formula  symmetry  case  method  remark  result  observed
Na₄SnO₄  P1̄  [001] axis strained uniaxially by -3%  DFT-PBEsol  -  average volume per atom 14.8 Å³ per atom  unstrained Na4SnO4 (P-1): volume 15.05 Å³/atom (293 K, diffraction)
w-BN  -  -  GW (G0W0@PBE)  -  theoretical direct band gap 10.26 eV  BN (hexagonal (layered), P63/mmc): smallest direct gap 6.42 eV (film, 300 K, photocurrent excitation spectroscopy)
Mn3Co3GaGe  P4mm  -  SevenNet-l3i5 (machine-learned potential)  doubtful: it relaxed to a cell whose proportions differ from the given one's by over 8%  formation energy from the elements -0.09 eV/atom  -
CoNi₃B₂  Fmm2  +1.5% isotropic strain within the (001) plane  DFT (LDA)  -  magnetic moment per atom 0.12 Bohr magnetons per atom  -